Computed values

Compound, Space group, System, Functional, Mean atomic volume [Å^3/atom], experimental value
AuInSTe, #160, -, rSCAN, 29.4, -
YbNi2Ge2, I4/mmm, -1.5% uniaxial strain along [001], GGA-PBEsol, 15.5, -
Sn2ZnO2Cl2, #12, -, GGA-PBEsol, 19.1, -
ordered Ti0.25Zr0.75Ni, #47, -, r²SCAN, 15.6, -
InYAl2N4, #156, -, MACE-MPA-0 (machine-learned potential), 13.7, -
Pt2AgCu4, #160, -, r²SCAN, 13.6, -
Fe6PtPd, #225, -, mBEEF, 12.8, -
Ti4FeRh, #123, -, MS-PBEl, 14.8, -
CsCl-type RhIn, #221, "biaxial ε_∥ = -0.5%, (110) plane", GGA-PBEsol, 16.2, unstrained RhIn (Pm-3m): volume = 16.32 Å³/atom (diffraction)
ZrTeBrI, #160, -, DFT-LDA, 30.2, -
Ir2AgCu4, #160, -, r²SCAN, 13.3, -
Mg5ZnSSe5, #146, -, PET-MAD-S 1.6 (machine-learned potential), 25.1, -
TiTa2NiSi4, Pmm2, at 1.5 GPa, GGA-PBEsol, 14.1, -
YHg2Al2, #139, -, HSE, 21.4, -
In2AlN3, #156, -, PET-MAD-S 1.6 (machine-learned potential), 13.8, -
H-type La2Si2O7, -, [010] axis strained uniaxially by +0.8%, GGA-PBEsol, 13.1, unstrained La2Si2O7 (P-1): volume = 13.17 Å³/atom (diffraction)